r2SCANh gives Ag16MgZn7Si8Se32 (I-4) a computed band-gap energy of 2.04 eV.
an optimally tuned hybrid with spin-orbit coupling predicts that CLYC (YLiCs2Cl6) has a computed band-gap energy of 8.48 eV. As measured, it has a band gap of 7.5 eV (estimate from optical spectroscopy).
DD-RSH-CAM with spin-orbit coupling gives InB3O6 (No. 5) a computed band-gap energy of 7.91 eV.
r2SCAN gives IrCa16Si7O32 (No. 8) a computed band-gap energy of 0.95 eV.
HSE06 gives PdCuCsSe5 (No. 11) a computed band-gap energy of 1.74 eV.
evGW0 predicts that beta-Ga2O3 has a computed band-gap energy of 5.12 eV. Measurements on it find a band gap of 4.8 eV.
HSE06 predicts that Sr3BaSb2O (No. 107) has a computed band-gap energy of 1.34 eV.
HSEsol predicts that SnCd8Hg3S12 (No. 1) has a computed band-gap energy of 1.13 eV.
an optimally tuned hybrid with spin-orbit coupling predicts that CuSrSeF (No. 129) has a computed band-gap energy of 2.84 eV. Experiment gives CuSrSeF (P4/nmm) a band gap of 2.8 eV (film, UV-vis-NIR optical transmission).
r2SCAN predicts that GeCl (R-3m) has a computed band-gap energy of 0.53 eV.
r2SCAN predicts that TaTi7N8 (No. 225) has a computed band-gap energy of 0.00 eV.
MS2 gives PdMg4Y (No. 51) a computed band-gap energy of 0.00 eV.
r2SCAN predicts that YLiRb2F6 (No. 225) has a computed band-gap energy of 8.10 eV.
r2SCAN predicts that HgAu (No. 194) has a computed band-gap energy of 0.00 eV.
HSE06 predicts that NbBa2N3 (No. 15) has a computed band-gap energy of 2.93 eV.
r2SCANh predicts that Al16BeMg7Ge8N32 (No. 121) has a computed band-gap energy of 4.75 eV.